DFT results

CuAu-ordered Ga2PAs (P-4m2) by DFT (LDA) -> volume 20.8 Å³/atom
GeSi2O6 (C2), +1% uniaxial strain along [010] by DFT-PBE -> volume 13.8 Å³/atom
MgCdS2 (R3m) by DFT-PBE -> volume 24.6 Å³/atom
CuPt-ordered In2AsSb by DFT-PBEsol -> volume 31.4 Å³/atom
TaNb2VC2 (Cm) by MACE-MPA-0 (machine-learned potential) -> volume 13.3 Å³/atom
Cs2SnI6 (Fm-3m), -2% uniaxial strain along [111] by DFT-PBE -> volume 48.1 Å³/atom; vs expt.: unstrained Cs2SnI6 (Fm-3m): volume = 43.67 Å³/atom (293 K, diffraction)
Sn3Ge4Si3 (Cm), +1.6% biaxial strain parallel to (100) by PET-MAD-S 1.6 (machine-learned potential) -> volume 26.1 Å³/atom
Nb3MoS8 (Pmm2) by vdW-DF-C09 -> volume 18.5 Å³/atom
NiCrO4 (Pnma) by PBEsol+U -> volume 11.6 Å³/atom; vs expt.: NiCrO4 (Cmcm): volume = 11.57 Å³/atom (diffraction)
HfSiC2 (P3m1), -1% biaxial strain parallel to (11-20) by DFT-PBE -> volume 13.1 Å³/atom
RbCaF3 (Pm-3m) by LDA+U -> volume 16.5 Å³/atom; vs expt.: volume = 17.56 Å³/atom (diffraction)
Ti3C2Ge MAX phase, -1% uniaxial strain parallel to [1-100] by PET-OMAD-S (machine-learned potential) -> volume 11.9 Å³/atom
In2AlAs3 (Imm2) by DFT-r2SCAN -> volume 26.4 Å³/atom
Ta3Nb3V2N8 (P3m1), -3% uniaxial strain parallel to [11-20] by DFT-r2SCAN -> volume 10.1 Å³/atom
monoclinic HfO2 (P21/c) by DFT-PBE -> volume 11.8 Å³/atom; vs expt.: volume = 11.53 Å³/atom (diffraction)
Ga5P2As2Sb (Imm2) by DFT-PBEsol -> volume 22.7 Å³/atom